First-principles data

* WCrB [Immm], (100) surface, 7.6 Å thick film: HSE06 calculated electronic band gap 0.00 eV
* Cd8Te3Se4S [Cm]: HSE12 calculated electronic band gap 1.61 eV
* NaPSe3 [P-1], (100) surface, 5.9 Å thick film: PBEsol+D3(BJ) calculated electronic band gap 1.51 eV
* Mg2Cd3S2Se3 [Cm], (010) surface, 4.2 Å film: HSE06 calculated electronic band gap 3.42 eV
* MgLaAu2Zn2 [P-3m1], (10-10) surface, 15.5 Å thick film: r²SCAN calculated electronic band gap 0.00 eV
* NbIr, (001) slab, thickness ≈ 10 Å, Ta substituted for the outermost Nb: rMS-RPBEl calculated electronic band gap 0.00 eV
* ZrAu2 [I4/mmm], (100) surface, 5.3 Å thick film: HSE06 calculated electronic band gap 0.00 eV
* ordered Ba0.5Ca0.5Au [P4/mmm], (110) surface, 5.3 Å thick film: AM05 calculated electronic band gap 0.00 eV
* Hf3Pt2Se10 [C2/m]: LDA calculated electronic band gap 0.45 eV
* NaBaBO3 [C2/m]: PBEsol calculated electronic band gap 3.80 eV
* CoI3 [C2/m]: HSE12 calculated electronic band gap 1.92 eV
* HfS2Br2 [C2/m], 2D sheet, 2-layer: HSE06+D3 calculated electronic band gap 2.69 eV
* CoNiAl3 [P3m1]: HSE06 calculated electronic band gap 0.00 eV
* Ca3Mg2In3 [Immm]: HSE12s calculated electronic band gap 0.00 eV
* Au8Ag3Ga2 [Cmmm]: BEEF-vdW calculated electronic band gap 0.00 eV
* SrCaMg4Pt2 [Pm]: HSE06 calculated electronic band gap 0.00 eV
* Y4CoCuS2 [Pm]: HSE06 calculated electronic band gap 0.00 eV
* BiAlO3, (100) slab, ~8 Å thick, indexed on the ordered crystal's axes, outermost Bi replaced by La: PBEsol calculated electronic band gap 2.79 eV
* La2PTe [R3m], (11-20) surface, 17.0 Å thick film: BEEF-vdW calculated electronic band gap 0.00 eV
* BaPd2SnSb [P4/nmm], (100) surface, 4.7 Å film: HISS calculated electronic band gap 0.00 eV
* CdHg4SSe4 [I-4m2]: HISS calculated electronic band gap 0.54 eV
* CaIrGa3 [I4mm], (100) surface, 6.3 Å thick film: r²SCAN calculated electronic band gap 0.00 eV
* UCu2As2 [P-3m1], (11-20) surface, 8.0 Å thick film: PBEsol calculated electronic band gap 0.00 eV
* NbSiSb [P4/nmm]: TPSS calculated electronic band gap 0.00 eV
* ZnO [I4cm]: r²SCAN+rVV10 calculated electronic band gap 1.29 eV; vs experimental value: ZnO (wurtzite, P63mc): band gap 3.4 eV (300 K)
* NbGaF6 [Fm-3m]: HSE12 calculated electronic band gap 4.42 eV
* Ga5P3As2 [C2], (100) surface, 8.7 Å film: r²SCAN calculated electronic band gap 1.20 eV; vs experimental value: bulk GaAs0.4P0.6 (alloy, F-43m): band gap 2.1 eV (300 K)
* Sn2Si3C2Ge3 [I-4m2], (100) surface, 5.6 Å thick film: vdW-DF3-opt1 calculated electronic band gap 0.00 eV
* Sb2SSeI2 [Pm], 2D sheet, 2-layer: HSE06+D3(BJ) calculated electronic band gap 1.62 eV
* ZrMoSi [Pnma], (001) surface, 16.3 Å film: r²SCAN calculated electronic band gap 0.00 eV
* Hf2Sn3Se10 [C2/m], 2D sheet, 1 monolayer: HSE06+D3(BJ) (remark: doubtful) calculated electronic band gap 0.41 eV
* Mg2ZrIr3 [Cmmm], (010) surface, 6.7 Å thick film: HSE06 calculated electronic band gap 0.00 eV